Ta2O5 (Cmmm), (010) surface, 6.5 Å film / HSE06@PBE / computed E_g^dir: 4.813 eV [measured: bulk Ta2O5 (Amm2): band gap 4.0 eV (powder, diffuse reflectance)]
HfPt2SSe5 (Cm), atomically thin sheet, 1L / vdW-DF-C09 / computed E_g^dir: 1.015 eV
As4P3I3 (Cm) / HSEsol (remark: doubtful: the gap is so narrow that the bands may be crossed or inverted) / computed E_g^dir: 0.167 eV
HfO2(100) (P42/nmc), 5.3 Å thick film / MS2 / computed E_g^dir: 2.685 eV [measured: bulk HfO2 (phase not stated): smallest direct gap 5.9 eV]
BiSbSeTe2 (R3m), sheet, 3 layers / HSE06 / computed E_g^dir: 0.516 eV
rhombohedral Bi(0001) (R-3m), 3.9 Å thick film / PBEsol+SOC (remark: doubtful: the gap is so narrow that the bands may be crossed or inverted) / computed E_g^dir: 0.111 eV [measured: bulk Bi (R-3m): smallest direct gap 0.01 eV (0 K, L-point gap of a semimetal, indirect band overlap)]
ordered Ge0.5Sn0.5S0.5Te0.5 (Amm2) / r²SCAN+rVV10 (remark: doubtful: the gap is so narrow that the bands may be crossed or inverted) / computed E_g^dir: 0.528 eV
ordered Ga0.75Al0.25Sb (Cm) / HSE06@PBE / computed E_g^dir: 0.873 eV
YSc5N6(100) (C2/m), 13.8 Å thick film / PBE (remark: doubtful: the gap is so narrow that the bands may be crossed or inverted) / computed E_g^dir: 0.049 eV
β-Ga2O3 / RPBE / computed E_g^dir: 2.285 eV [measured: smallest direct gap 4.76 eV (β, monoclinic)]
ordered Mg0.5Cd0.5Cl2 (C2/m) / PBE+D3(BJ) / computed E_g^dir: 4.109 eV
CsCl-type CsBr(110) (Pm-3m), 9.0 Å thick film / HSE06@PBE / computed E_g^dir: 4.947 eV [measured: bulk CsBr (Pm-3m): band gap 7.3 eV]
NaSbSeTe(11-20) (R3m), 10.6 Å thick film / SCAN / computed E_g^dir: 0.979 eV
SnO2(0001) (P3221), 10.4 Å thick film / PBE / computed E_g^dir: 1.797 eV [measured: bulk SnO2 (P42/mnm): band gap 3.6 eV (bulk)]
zinc-blende Sn0.5Ge0.5(110), hydrogen-terminated film, 4.4 Å thick / rev-vdW-DF2 / computed E_g^dir: 1.587 eV
Cd2SSe (Pmc21) / PBEsol / computed E_g^dir: 0.757 eV